As measured, Ca3N2 (Ia-3) has a band gap of 1.55 eV (α, anti-bixbyite). Calculations on α-Ca3N2 with GW (G₀W₀@r2SCAN) yield a calculated band gap of 2.19 eV.

With AFQMC on the volume (with the RPA's size correction), we obtain for YZnPO (R-3m, rhombohedral) a bulk modulus by AFQMC of 108.5 GPa, a volume by AFQMC of 16.39 Å³ per atom and a correction by AFQMC to the volume of -0.1 %.

With DFT (r2SCAN), we obtain for the (10-2) surface of Hf3Ni7 (P-1, triclinic) (non-spin-polarized) a surface energy of 2.41 J/m².

With r2SCAN+rVV10, we obtain for the (102) surface of Fe2AuGaTe4 (I-42m, tetragonal) an ionization potential of 4.91 eV.

With r2SCAN with independent particles and HSE06's gap, where absorption reaches 1 per μm, we obtain for MgAl10O16 (R3m, rhombohedral) (gap: HSE06, wavelength: 193, thickness: 500) (remark: by direct transitions alone, 0.41 eV above the indirect gap) a photon energy at which absorption reaches 1 per μm of 6.98 eV.

Calculations on the (0001) surface of Zr5AgSn3 (P63/mcm, hexagonal) with DFT (r2SCAN) yield a work function of 3.43 eV.

With the RPA on formation and cohesion (on r2SCAN's orbitals), we obtain for TiPt8 (I4/mmm) a cohesive energy by the RPA of 5.95 eV per atom.

With DFT (r2SCAN), we obtain for Rb2B12H12 (Fm-3, cubic) an energy of formation of -0.42 eV per atom.

With DFT (r2SCAN), we obtain for Au2ZrAl (Pmmn, orthorhombic) a density of 11.78 g/cm³, an energy above competing phases of 40 meV/atom, a cohesive energy of 4.61 eV/atom and a states at Fermi level of 0.28 per eV per atom.

With DFT (r2SCAN), we obtain for Ga3TiN4 (Pm-3m, cubic) a volume of 9.7 Å³ per atom.

Calculations on the (111) surface of Mn2Fe3Al (Cmmm) with DFT (r2SCAN) yield a work function of 4.10 eV.

Calculations on YB5O9 (P21/c, monoclinic) with diffusion Monte Carlo on cohesion (with LDA's fixed nodes) yield a cohesive energy by diffusion Monte Carlo of 6.80 eV per atom.

Calculations on Sr2Ca2Sb2O (I4/mmm, tetragonal) with hybrid DFT (HSE06) yield a calculated band gap of 1.45 eV.

Calculations on CaBe2N2 (I4/mcm, tetragonal) with hybrid DFT (HSE06) yield a calculated band gap of 3.68 eV.

With r2SCAN+rVV10, we obtain for the (100) surface of Al2SbAs (P-4m2, tetragonal) a surface energy of 0.82 J/m².

Calculations on Pr5Co19B6 (P6/mmm, hexagonal) with DFT (r2SCAN) yield a density of 8.30 g/cm³, an energy above competing phases of 90 meV/atom and a states at Fermi level of 0.54 per eV per atom.

Calculations on the (112) surface of KYC8O8 (P4/mcc, tetragonal) with DFT (r2SCAN) yield an ionization potential of 6.02 eV.

Calculations on Cu2SnTe2S (Cmc21, orthorhombic) with DFT (r2SCAN) yield a bulk modulus of 57 GPa.

Calculations on the (011) surface of Lu3Mn4Ge4 (Immm) with DFT (r2SCAN) yield a surface energy of 1.28 J/m².

Calculations on barium tetragermanate-type BaSi4O9 (P321, trigonal) with DFT (r2SCAN) yield a shear modulus of 74 GPa and a Young's modulus of 186 GPa.

Calculations on GdMo2SbO9 (C2/c, monoclinic) with r2SCAN+U yield a volume of 15.9 Å³ per atom.

Calculations on La4BiTe3 (I4/mmm, tetragonal) with DFT (r2SCAN) yield an energy of formation of -1.72 eV per atom.

Calculations on (HPOCl3)(AsF6) (Pnma, orthorhombic) with hybrid DFT (HSE06) yield a calculated least direct gap of 6.94 eV.

With DFT (r2SCAN), we obtain for Fe3NiSi (R3m) a largest atomic moment of 2.94 μB, a magnetisation of 1.66 T, a size of the spin polarisation at Fermi level of 1 % and a lead of parallel spins over the best other order of 26 meV per magnetic atom.

Calculations on Ti2TaMo2 (R-3m, rhombohedral) with DFT (r2SCAN) yield a bulk modulus of 184 GPa.

With hybrid DFT (HSE06), we obtain for chalcopyrite BeSnAs2 (I-42d) a calculated least direct gap of 1.51 eV.

Measurements on Bi1.5In0.5Se3 (alloy, R-3m) find a band gap of 0.6 eV (film, optical). With HSE06, with r2SCAN's spin-orbit correction, we obtain for Bi3InSe6 (Pm) (light: 638, lifetime: 1, gap: HSE06, bands: semilocal) a calculated band gap in the cell of 0.64 eV.

Calculations on Dy3NiSi2 (Pnma, orthorhombic) with DFT (r2SCAN) yield a density of 7.72 g/cm³, an energy above competing phases of -30 meV/atom and a states at Fermi level of 0.41 per eV per atom.

Calculations on BaPtI6 (R-3, rhombohedral) with hybrid DFT (HSE06) yield a calculated least direct gap of 1.82 eV and a calculated band gap with spin-orbit coupling of 1.38 eV.

Calculations on LaMnB (P4/nmm, tetragonal) (double counting: fixed, bands: pbesol, kelvin: 600) with PBEsol+DMFT at 600 K with a fixed double counting, paramagnetic yield a paramagnet's gap by DMFT of 0.0 eV, a mass enhancement by DMFT of 2.20, an electronic heat capacity coefficient γ by DMFT, per formula unit of 27.2 mJ/(mol K²), a paramagnet's largest lasting local moment along one axis by DMFT of 1.30 μB and a largest instantaneous local moment along one axis by DMFT of 2.34 μB.

With DFT (r2SCAN), we obtain for LiY2TlO (P4/mmm, tetragonal) a net moment of 0.00 μB per atom.

With DFT (r2SCAN), we obtain for the (211) surface of Heusler Co2FeGe a surface energy of 2.26 J/m².